DFT results

formula	symmetry	system	theory	remark	result	experimental value
CO₂ (carbon dioxide)	No. 136	-	PBEsol+D3	-	theoretical band gap Eg 6.60 eV	-
YScTe₄	No. 15	-	LDA	doubtful: it includes the strain energy of another functional's geometry	ΔHf -1.12 eV atom⁻¹	-
Ba₃Sn₂O₇	No. 65	-	MACE-MPA-0 (machine-learned potential)	without LO-TO splitting	ω_max(Γ) 619 1/cm	-
Lu₃Ru₂Zn₄	No. 12	-	PBEsol	without LO-TO splitting	ω_max(Γ) 211 1/cm	-
HfCoCu₄	No. 216	-	PBEsol+DMFT	-	long-time d-shell moment in the paramagnet (maximum over sites) 0.753 Bohr magnetons; maximum equal-time d-shell moment 1.558 Bohr magnetons; quasiparticle mass enhancement 1.648	-
MgLa3Ru	Pm-3m	+0.5% biaxial strain in the (001) plane	PBEsol	-	atomic volume 32.7 A^3/atom	-
BaCuO₆I	No. 163	-	PBEsol	-	atomic volume 14.7 A^3/atom	-
LaCa6	R-3	-	HSE06	-	theoretical band gap Eg 0.00 eV	-
As₄Al₂NSb₅	No. 6	on the lattice of In4Al2NSb5	r2SCAN	-	⟨dNN⟩ 2.502 Å; average first-shell bond length around the As site 2.474 Å	-
gamma-glycine (C₂H₅NO₂)	-	at 1 GPa	MACE-MPA-0+D3(BJ) (machine-learned potential)	-	atomic volume 7.9 A^3/atom	C2H5NO2 (P31) at ambient pressure: volume = 7.84 Å³/atom (295 K, diffraction)
Au3Cu2	R-3m	-	LDA	doubtful: it includes the strain energy of another functional's geometry	ΔHf 0.07 eV atom⁻¹	-
Mo₂Al₃	No. 139	-	LAK	-	reflectivity at 589 nm 56.26 %; index of refraction at 589 nm 3.175; 589 nm extinction coefficient 3.407; index of refraction at 193 nm 1.973; 193 nm extinction coefficient 2.987	-
TiSi₄C₅	No. 160	+2% uniaxial strain along [1-100], other dimensions held	r2SCAN	-	⟨dNN⟩ 1.906 Å; minimum distance from Si to its nearest neighbors 1.863 Å; maximum first-shell bond length around silicon 1.935 Å	-
Ag₅Mn₂Sb	No. 107	-	SevenNet-0 (machine-learned potential)	doubtful: it relaxed to a cell whose proportions differ from the given one's by over 8%	lowest optical phonon frequency at Γ (imaginary shown as negative) 42.01 1/cm	-
Co₂Pd₂Si	No. 65	-	PET-OMat-S (machine-learned potential)	-	ΔHf -0.10 eV atom⁻¹	-
Au2Bi2ZrO4Se2	I4/mmm	-	rev-vdW-DF2	-	atomic volume 16.7 A^3/atom	-